Computed values

r2SCAN meta-GGA run on KMg4As3 (P4/mmm, no. 123) finished: ion-clamped dielectric constant = 6.60
r2SCAN+rVV10 run on cubic antiperovskite K3OI finished: cell volume per atom = 28.9 A^3/atom; vs measured: volume = 29.49 Å³/atom (diffraction)
phonons alone in r2SCAN, at 300 K run on TiCu2Zn (Fm-3m) finished: r2SCAN electron mean free path at 300 K = 8.5 nm
r2SCAN+rVV10 run on Zn3SbBr3 (R3m, no. 160) finished: magnetic moment per atom = 0.00 μB per atom